DFT results

LDA run on Ca-Mg-Zn-Cu compound CaMg5ZnCu (C2/m) finished: calculated electronic band gap = 0.00 eV
HSE06 run on Ti-Ta-Al compound Ti6TaAl5 (Cmmm) finished: calculated electronic band gap = 0.00 eV
HSE06 run on SnSi5N8 (I-4) finished: calculated electronic band gap = 4.76 eV
PBEsol run on lead cadmium tin telluride (Pb2CdSnTe4) (Cmmm) finished: calculated electronic band gap = 0.00 eV
PBEsol run on V-Cr-Mo compound V2CrMo (P4/mmm) finished: calculated electronic band gap = 0.00 eV
evGW0@r2SCAN run on barium aluminum titanium oxide (BaAl2TiO6) (P4/mmm), using the BaAl2HfO6 cell parameters finished: calculated electronic band gap = 1.53 eV
PBEsol run on nickel vanadium oxide (NiVO4) (P2/c) finished: calculated electronic band gap = 0.00 eV
HSE06 run on In4AsSb3 (Fmm2) finished: calculated electronic band gap = 0.22 eV
r²SCAN run on Y2C3N6 (C2/m), +2.4% (001) biaxial strain finished: calculated electronic band gap = 2.86 eV
HSE06 run on Ga2AlN2As (P3m1), using the Ga2AlN2P cell parameters finished: calculated electronic band gap = 0.00 eV
HSE06 run on potassium sodium strontium chloride (KNaSr2Cl6) (R3), -0.8% (10-10) biaxial strain finished: calculated electronic band gap = 6.67 eV
HSE06 run on strontium yttrium silver selenide (SrYAgSe3) (Cmcm), +0.5% (100) biaxial strain finished: calculated electronic band gap = 2.24 eV
WC run on rock-salt rubidium fluoride (Fm-3m) finished: calculated electronic band gap = 5.69 eV; vs measured: band gap 10.3 eV
HSE06 run on Zr-Pt-Cu compound ZrPt6Cu (P4/mmm), P = 4 GPa finished: calculated electronic band gap = 0.00 eV
r2SCAN+D3(BJ)-ATM run on C6H4Br2O2S (Pc), +1% biaxial strain in the (001) plane finished: calculated electronic band gap = 3.21 eV
r²SCAN run on BeCd3Se2Te2 (Pmm2), using the BeZn3Se2Te2 cell parameters finished: calculated electronic band gap = 1.66 eV
PBEsol run on HfAl2F8 (C2/m), +2% biaxial strain in the (010) plane finished: calculated electronic band gap = 2.60 eV
BEEF-vdW run on La-Co-Ga compound LaCo2Ga (P63/mmc) finished: calculated electronic band gap = 0.00 eV
HISS run on hafnium zinc oxide (Hf3ZnO) (Cmcm), using the Hf3NiO cell parameters finished: calculated electronic band gap = 0.00 eV
HSEsol run on wurtzite-stannite Cu2ZnGeS4 (Pmn21), -0.8% uniaxial strain along [010] finished: calculated electronic band gap = 1.75 eV; vs measured: unstrained Cu2ZnGeS4 (wurtz-stannite, Pmn21): band gap 2.02 eV (300 K, indirect, average or recommended value)
GLLB-SC run on C5H4Br2OS2 (C2/c) finished: calculated electronic band gap = 3.84 eV
PBEsol run on In2Ga5PSb6 (R3m) finished: calculated electronic band gap = 0.00 eV
AM05 run on ilmenite-type lithium metaniobate, ε = +2.25% along [1-100], all other strain components zero finished: calculated electronic band gap = 3.90 eV; vs measured: unstrained LiNbO3 (R3c): band gap 4.0 eV (approximate)
PBEsol run on Sr2CoB2O6 (C2/m) finished: calculated electronic band gap = 0.17 eV; vs measured: band gap 3.5 eV (powder, UV-vis diffuse reflectance)